Computed values

Crystal	Symmetry	Case	Method	Remark	Mean atomic volume [Å³/atom]	lab value
orthorhombic ZrTaTi<sub>6</sub>Si<sub>8</sub>	Pmm2	at 12 GPa	DFT (r2SCAN)	-	14	-
hexagonal chromium monoantimonide	P6<sub>3</sub>/mmc	at 10 GPa	SevenNet-0 (machine-learned potential)	-	19	CrSb (P63/mmc) at ambient pressure: volume = 19.88 Å³/atom (diffraction)
Pb3ZrTi2O9	P4mm	+0.8% uniaxial strain along [001]	MACE-MPA-0 (machine-learned potential)	-	15	-
tetragonal TaSbO<sub>5</sub>	I4mm	-	DFT-PBEsol	-	19	-
orthorhombic Ti<sub>3</sub>Zn	Pmm2	(001) biaxial strain, ε = +1.5%	WC	-	16	-
hexagonal Sc<sub>5</sub>AlN<sub>6</sub>	P-6m2	-	DFT-PBEsol	-	13	-
tetragonal lithium indate	-	ε_[001] = -2%, uniaxial	PET-OMAD-S (machine-learned potential)	-	11	-
rhombohedral ScIn<sub>3</sub>B<sub>3</sub>	R3m	(0001) biaxial strain, ε = +3%	PET-OMat-S (machine-learned potential)	-	22	-
greenockite (cadmium monosulfide)	-	(10-10) biaxial strain, ε = -1%	Stillinger-Weber (force field)	-	24	unstrained CdS (P63mc): volume = 25.12 Å³/atom (diffraction)
orthorhombic CoNiB<sub>2</sub>	Amm2	(001) biaxial strain, ε = -3%	PET-MAD-S 1.6 (machine-learned potential)	-	7	-
titanium(IV) oxide(B)	-	-	GFN1-xTB (tight binding)	-	11	TiO2 (P42/mnm): volume = 10.41 Å³/atom (diffraction)
PbNbCSn	P3m1	at 3 GPa	DFT-PBE	-	21	-
zinc-blende gallium monoarsenide	F-43m	-	DFT-PBEsol	-	23	volume = 22.59 Å³/atom (diffraction)
monoclinic TaVO<sub>5</sub>	Pm	-	PET-OMat-S (machine-learned potential)	-	13	TaVO5 (Pnma): volume = 16.19 Å³/atom (diffraction)
tetragonal NiAu<sub>2</sub>O<sub>4</sub>	I4<sub>1</sub>/a	(001) biaxial strain, ε = +0.5%	MACE-MPA-0 (machine-learned potential)	doubtful: it relaxed to a cell whose proportions differ from the given one's by over 8%	12	-
tetragonal TiNbN<sub>2</sub>	P4/mmm	-	rev-vdW-DF2	-	10	-